Pd<sub>3</sub>CdO<sub>4</sub> [Pm-3n], free carriers (electrons) by HSE06 + SOC -> maximum PF/τ at 300 K 2.9 ×10¹⁰ W/(m K² s), maximum PF/τ at 600 K 7.8 ×10¹⁰ W/(m K² s), maximum PF/τ at 900 K 14 ×10¹⁰ W/(m K² s)
IrRh<sub>5</sub>Zr<sub>4</sub> [C2/m], 193Ir Mössbauer effect by r²SCAN -> Ir quadrupole splitting 4.20 mm/s, principal EFG component V<sub>zz</sub> at the Ir site 23.7 ×10²¹ V/m², asymmetry parameter η of the Ir EFG tensor 0.99
Ni<sub>4</sub>Cu<sub>3</sub>YO<sub>12</sub> [Im-3] by r²SCAN -> spin wave stiffness D 377 meV Å², exchange stiffness constant A<sub>ex</sub> 3.3 pJ/m
Bi2ErO4I [P4/mmm] by r²SCAN -> Frohlich coupling strength for holes 2.92, hole-polaron binding energy E<sub>b</sub> 120 meV, h⁺ polaron eff. mass 2.2 m_0
MnPtAuZn [P4mm] by r²SCAN -> principal EFG component V<sub>zz</sub> at the Au site 6.32 ×10²¹ V/m², asymmetry parameter η of the Au EFG tensor 0.00, magnitude of the Au quadrupole coupling constant 83.7 MHz, max. NQR freq. (Au) 41.8 MHz
Ca4AgZn [P4/mmm] by r²SCAN -> plasma frequency 3.91 eV, Fermi velocity v<sub>F</sub> (rms) 5.74 ×10⁵ m/s, product of electrical resistivity ρ and carrier mean free path λ 20.2 ×10⁻¹⁶ Ω m², minimum plasma energy ħω_p 3.87 eV, maximum plasma frequency 3.99 eV, resistivity–mean free path product along the best axis 19.4 ×10⁻¹⁶ Ω m²
Sr2Au3Sn6 [P-62m] by r²SCAN -> magnitude of the Au quadrupole coupling constant 81.9 MHz, max. NQR freq. (Au) 43.5 MHz
RhYCa<sub>2</sub>Sr [P4/mmm] by r²SCAN -> Sr 4d partial density of states at the Fermi level per eV per Sr atom 0.53, Ca 3d partial density of states at the Fermi level per eV per Ca atom 0.28, Y 4d partial density of states at the Fermi level per eV per Y atom 0.74, Rh 4d partial density of states at the Fermi level per eV per Rh atom 0.13
ZnO [P6<sub>3</sub>mc], Al<sub>Zn</sub>, Wyckoff 2b, x = 1/3, y = 2/3, z = 0.17, at the chemical potential limit most favourable to the defect by r2SCAN with HSE06 band edges (remark: further charges may be stable) -> defect formation energy ΔH<sub>D</sub>,q (q = 0, E<sub>F</sub> = E<sub>V</sub>) 0.18 eV
CuAg<sub>2</sub>AsS<sub>4</sub> [I-4] by r²SCAN -> square root of the c-axis mean-square displacement (MSD) of S at 298 K 0.135 angstrom, rms vibrational amplitude of sulfur in a direction perpendicular to c at 298 K 0.122 angstrom
ZrPd2Au [Pmmn] by r²SCAN -> asymmetry parameter η of the Pd EFG tensor 0.39
Cu2ZnGeSe4 [I-4] by GW (G₀W₀@r2SCAN) -> theoretical E<sub>g</sub> 0.91 eV [measured: band gap 1.38 eV (powder, diffuse reflectance)]
Ba2Ca3Mg2 [Cmmm] by r²SCAN -> minimum Ca–Mg interatomic distance 3.41 angstrom, minimum Ba–Mg interatomic distance 3.80 angstrom, smallest calcium–calcium separation d<sub>min</sub> 3.87 angstrom
MnFe2Pd9 [P4/mmm] by r2SCAN + SOC -> orbital magnetic moment of manganese with spins along c 0.013 Bohr magnetons, orbital magnetic moment of iron with spins along c 0.062 Bohr magnetons, orbital magnetic moment of manganese with spins along the a axis 0.013 Bohr magnetons, orbital magnetic moment of iron with spins along the a axis 0.061 Bohr magnetons
AuYSrTe<sub>3</sub> [Pnma] by r2SCAN+rVV10 -> principal EFG component V<sub>zz</sub> at the Au site 4.45 ×10²¹ V/m², asymmetry parameter η of the Au EFG tensor 0.30, magnitude of the Au quadrupole coupling constant 58.9 MHz, max. NQR freq. (Au) 29.9 MHz
scrutinyite-type SnO<sub>2</sub>, Sb<sub>Sn</sub>, defect formation energy minimized over growth conditions by r2SCAN with HSE06 band edges (remark: further charges may be stable) -> formation energy with the Fermi level at midgap -1.48 eV
CuSbS<sub>2</sub> (001) (Pnma)/Pb<sub>2</sub>ZrTiO<sub>6</sub> (110) (I4mm) [perovskite (100)] heterostructure by r2SCAN+rVV10 with HSE06 band edges (remark: this method missed its lab check) -> CBM of CuSbS<sub>2</sub> relative to Pb<sub>2</sub>ZrTiO<sub>6</sub> 0.01 eV
CrSc<sub>3</sub>C<sub>4</sub> [Immm] by r2SCAN + SOC -> Cr orbital magnetic moment (spin quantization axis along [1 0 0.01]) -0.014 Bohr magnetons, μ<sub>orb</sub> of Cr (spins ∥ b) -0.013 Bohr magnetons
MnRh2Ir [I4/mmm] by r2SCAN + SOC -> magnetocrystalline anisotropy energy per unit volume -6.26 MJ/m³, magnetocrystalline anisotropy energy -2.2 meV per magnetic atom
ZnK4P2 [R-3m] by HSE06 + SOC -> undoped Seebeck coefficient α at 900 K (scattering rate ∝ DOS) -879 uV/K
Zn<sub>2</sub>Au<sub>2</sub>Pd<sub>5</sub> [C2/m], 197Au Mössbauer effect by r²SCAN -> Au quadrupole splitting -1.07 mm/s, principal EFG component V<sub>zz</sub> at the Au site -8.86 ×10²¹ V/m², asymmetry parameter η of the Au EFG tensor 0.93
Ir<sub>2</sub>Mg<sub>3</sub>Ca<sub>4</sub> [C2/m], 193Ir Mössbauer effect by r²SCAN -> Ir quadrupole splitting -1.96 mm/s, principal EFG component V<sub>zz</sub> at the Ir site -11.1 ×10²¹ V/m², asymmetry parameter η of the Ir EFG tensor 0.94
tavorite LiFeSO<sub>4</sub>F [P-1], for T = 300 K by r2SCAN+U -> frequency below which phonons contribute 90% of κ<sub>L</sub> in 100 nm grains 186 cm^-1
RuMnCrSi [I-4m2] by r²SCAN -> electronic DOS at the Fermi energy 0.44 per eV per atom